Computed values

defect stannite In2ZnSe4 | DFT-PBEsol | computed smallest direct gap: 0.792 eV [measured: In2ZnSe4 (I-42m): band gap = 1.82 eV (film, 293 K, optical absorption)]